The (100) surface of Al3N2As (space group Imm2) (6.6 Å film) was studied in r2SCAN+SOC, where its computed band gap E_g equals 2.22 eV.

Within r2SCAN, chalcopyrite CdGeAs2 (remark: doubtful: the gap is so narrow that the bands may be crossed or inverted) is found to have a computed band gap E_g of 0.08 eV. In the lab, it shows a band gap of 0.57 eV.

monoclinic HfSnO4 (space group P21/m, monoclinic) was studied in PBE0@PBE, where its computed band gap E_g equals 4.98 eV.

wurtzite HgTe (10-10) (4.0 Å film) was studied in PBEsol+D3, where its computed band gap E_g equals 1.49 eV. Measurements on bulk HgTe (zincblende, F-43m) find a band gap of 0.0 eV (298 K, zero-gap, direct).

cubic Na2Te (1 1 0) (space group Fm-3m, cubic) (15.5 Å film) was studied in HSE06@PBE, where its computed band gap E_g equals 2.74 eV.

An atomically thin sheet of monoclinic TiSnSe4 (space group P2/m, monoclinic) (4 layers) was studied in PBE+D3(BJ), where its computed band gap E_g equals 0.00 eV.

An atomically thin sheet of monoclinic MgCdI4 (space group C2/m, monoclinic) (2 layers) was studied in PBE0@PBE, where its computed band gap E_g equals 3.96 eV.

tetragonal BaPbHf2O6 (space group P4/mmm, tetragonal) was studied in PBE0, where its computed band gap E_g equals 5.44 eV.

Co8IrAg2Cu (space group Pm) was studied in PBE, where its computed band gap E_g equals 0.00 eV.

Within LDA (VWN), tetragonal Hf3C2N (0 0 1) (space group I4/mmm, tetragonal) (20.6 Å film) is found to have a computed band gap E_g of 0.00 eV.

Within HSE06@PBE, cotunnite-type CaF2 is found to have a computed band gap E_g of 9.63 eV. When CaF2 (Fm-3m) is measured, the band gap is 12.6 eV.

rhombohedral Al6P5As (space group R3, rhombohedral) was studied in HSE06@PBE, where its computed band gap E_g equals 2.61 eV.

orthorhombic CrGeTe2 (1 0 0) (space group Pnnm, orthorhombic) (10.2 Å film) was studied in LDA, where its computed band gap E_g equals 0.00 eV.

Within PBEsol, rhombohedral Li2TaNbO6 (space group R3, rhombohedral) is found to have a computed band gap E_g of 4.11 eV.

An atomically thin sheet of monoclinic BiTaS4 (space group Cm, monoclinic) (4 layers) was studied in r2SCAN, where its computed band gap E_g equals 0.00 eV.

Within HSE06@PBE, monoclinic Ga2O3 (1 0 0) (17.9 Å film) is found to have a computed band gap E_g of 3.94 eV. Measurements on bulk Ga2O3 (β, C2/m) find an optical gap of 4.7 eV (single crystal, (100) face, UV transmission).